First-principles data

We ran GGA-PBEsol on VNF (Cmmm) (remark: not the ground state) and found that its mean density of states in a window of roughly ±0.2 eV centred on E$_{F}$ is 0.411 states/eV per atom and its spin polarisation near the Fermi level is 86.21 %.
When Ta$_{2}$YLaO$_{8}$ (P2) ([001] axis strained uniaxially by +1.6%) is calculated with GGA-PBEsol, the mean atomic volume is 12.9 Å3/atom.
When zinc-blende InP is calculated with GGA-PBEsol, the formation energy is -0.21 eV/atom. When it is measured, the formation enthalpy is -22 kcal/mol (sphalerite, 298 K).
When PbRbI$_{2}$Br (P4/mmm) is calculated with GGA-PBE, the average electron effective mass is 0.13 m_e.
We ran GGA-PBE on Mn$_{2}$NiSe$_{4}$ (Fd$\bar{3}$m) (remark: doubtful) and found that its mean density of states in a window of roughly ±0.4 eV centred on E$_{F}$ is 0.545 states/eV per atom, its spin polarisation near the Fermi level is 33.11 % and its maximum local spin moment is 3.301 μ_B.
We ran GGA-PBE on Ga3Li (Pm-3m) (-2.4% biaxial strain in the (111) plane, other dimensions held) and found that its mean density of states in a window of roughly ±0.2 eV centred on E$_{F}$ is 0.351 states/eV per atom, its energy relative to the unstrained structure is 6.976 meV/atom and its average in-plane stress (σ$_{xx}$ + σ$_{yy}$)/2 (tensile > 0) is -3.037 GPa.
When Au$_{4}$CeSi$_{2}$ (Cmmm) ((100)-plane biaxial strain: +3%) is calculated with LDA (VWN), the maximum local spin moment is 0.727 μ_B.
When FeB-type HfSi ((001)-plane biaxial strain: +0.5%) is calculated with GGA-PBEsol, the mean atomic volume is 16.9 Å3/atom. As measured, unstrained HfSi (Pnma) has a volume of 16.97 Å³/atom (diffraction).
We ran r2SCAN+rVV10 on Ti$_{3}$VSi$_{4}$ (Pm) (remark: doubtful: it includes the strain energy of another functional's geometry) and found that its formation energy is -0.71 eV/atom.
When Ge$_{4}$WSnO$_{8}$ (P2/m) is calculated with MACE-MPA-0 (machine-learned potential) (remark: doubtful: it relaxed to a cell whose proportions differ from the given one's by over 8%), the incompressibility is 69 GPa.
When PdAuSn8 (C222) is calculated with GGA-PBE, the cell parameter a is 6.634 Å, the cell length b is 11.79 Å, the c-axis lattice parameter is 6.551 Å, the crystal density is 8.117 g/cm3, the mean nearest-neighbour (NN) spacing is 2.843 Å and the minimum first-shell distance around Au is 2.913 Å.
We ran GGA-PBEsol on GaIn$_{2}$As$_{3}$ (I$\bar{4}$m2) and found that its formation energy is -0.22 eV/atom.
When wurtzite ZnS is calculated with GGA-PBEsol, the mean atomic volume is 19.2 Å3/atom. In experiments on ZnS (P63mc), the volume is 19.81 Å³/atom (diffraction).
We ran RPBE+D3 on zinc-blende GaP and found that its isotropic Poisson ratio (VRH) is 0.249, its empirical Vickers hardness estimate is 7.424 GPa, its polycrystalline longitudinal elastic wave velocity v$_{l}$ is 6.086 km/s, its v$_{t}$ (polycrystal) is 3.519 km/s and its θ$_{D}$ from the mean sound velocity is 421.1 K. Experimentally, it has a Poisson's ratio of 0.31 (single crystal), a Vickers hardness of 940 kgf/mm², or 9.22 GPa (sphalerite, 50 g load, square pyramid), a longitudinal speed of sound of 6.33 km/s, a transverse speed of sound of 3.75 km/s and a Debye temperature of 445 K (zincblende).
When Mn (Fmmm) is calculated with GGA-PBE, the mean density of states in a window of roughly ±0.4 eV centred on E$_{F}$ is 1.630 states/eV per atom and the maximum local spin moment is 1.449 μ_B. As measured, Mn (α, I-43m) has an ordered moment of 0.5 μB (for Mn, neutron diffraction).
When Ti$_{2}$Hf$_{2}$N$_{3}$ (R3m) is calculated with GGA-PBEsol, the mean atomic volume is 11.7 Å3/atom.
When Pt$_{7}$TaSi$_{8}$ (Pm) is calculated with r2SCAN meta-GGA, the mean atomic volume is 15.3 Å3/atom.
We ran GGA-PBEsol on cubic NbKO$_{3}$ (fixed AgNbO$_{3}$ cell) and found that its theoretical energy gap is 1.58 eV.
When a freestanding sheet of WVS4 (+0.8% biaxial strain in its plane) is calculated with PBE+SOC, the workfunction is 5.87 eV.
We ran GGA-PBE on ZrGe$_{3}$O$_{8}$ (Cmmm) and found that its crystal density is 5.709 g/cm3, its mean nearest-neighbour (NN) spacing is 1.937 Å, its cell parameter a is 6.429 Å, its cell length b is 6.562 Å, its c-axis lattice parameter is 6.027 Å and its average distance from the Ge site to its 6 nearest neighbors is 1.940 Å.
When VO (I4/mmm) is calculated with rSCAN (remark: doubtful: the cell isn't fully relaxed), the mean atomic volume is 10.0 Å3/atom. Experiment gives VO (Fm-3m) a volume of 8.57 Å³/atom (diffraction).
We ran PET-MAD-S 1.6 (machine-learned potential) on Zr$_{2}$HfMg (Pmm2) (at 4 gigapascals) and found that its mean atomic volume is 21.3 Å3/atom.
We ran LAK on a 2D slab of MoWO$_{6}$ (strained +3% along both in-plane axes) (remark: doubtful) and found that its electron affinity is 7.80 eV.
When TlAlCdTe$_{4}$ (I$\bar{4}$) (fixed CdAlInTe$_{4}$ cell) is calculated with GGA-PBE (remark: doubtful), the average electron effective mass is 0.36 m_e.